First-principles data

We ran PET-OMAD-S (machine-learned potential) on cubic GaIn4CuS8 (No. 216) (ε_biax = -1% in the (111) plane) and found that its cell volume per atom is 20.6 Å3/atom. We ran GGA-PBE on tetragonal Ti2YCsO6 (No. 123) and found that its cell volume per atom is 12.4 Å3/atom. When Ba2TiNbO6 (P4/mmm) is calculated with SevenNet-l3i5 (machine-learned potential), the cell volume per atom is 13.8 Å3/atom. When cubic SnAgNi2 (No. 225) is calculated with GGA-PBE, the cell volume per atom is 14.8 Å3/atom. In the lab, SiSe2 (Ibam) shows a volume of 28.25 Å³/atom (diffraction). We ran SCAN on tetragonal SiSe2 (No. 136) and found that its cell volume per atom is 21.9 Å3/atom. We ran r²SCAN on RhNbO4 (I41md) and found that its cell volume per atom is 11.2 Å3/atom. When LiBr (Fm-3m) is measured, the volume is 20.81 Å³/atom (diffraction). When rocksalt LiBr is calculated with GGA-PBE, the cell volume per atom is 21.2 Å3/atom. When trigonal CuCeGeH (No. 164) is calculated with GGA-PBE, the cell volume per atom is 15.7 Å3/atom. When Cd2SeTe (R3m) is calculated with PBE+D3(BJ), the cell volume per atom is 32.0 Å3/atom. We ran GGA-PBE on Cs2Ge2Br3I3 (Pmmm) (at 1.5 GPa) and found that its cell volume per atom is 37.0 Å3/atom. We ran GGA-PBE on PbSi3Ge4 (Pm) and found that its cell volume per atom is 24.5 Å3/atom. We ran PET-OMat-S (machine-learned potential) on TaCo7 (P4/mmm) and found that its cell volume per atom is 11.5 Å3/atom. Experimentally, NiTiSb (F-43m) has a volume of 16.87 Å³/atom (diffraction). We ran PET-OMat-S (machine-learned potential) on NiTiSb (F-43m) and found that its cell volume per atom is 17.5 Å3/atom. We ran GGA-PBEsol on W2MoO9 (Cmmm) (-1.5% biaxial strain in the (010) plane) and found that its cell volume per atom is 14.6 Å3/atom. We ran GFN1-xTB (tight binding) on trigonal Mo3WS6Se2 (No. 156) (ε_biax = +3% in the (0001) plane) (remark: doubtful: it relaxed to a cell whose proportions differ from the given one's by over 8%) and found that its cell volume per atom is 19.0 Å3/atom. We ran GGA-PBE on tetragonal InCd2PO2 (No. 139) and found that its cell volume per atom is 18.2 Å3/atom.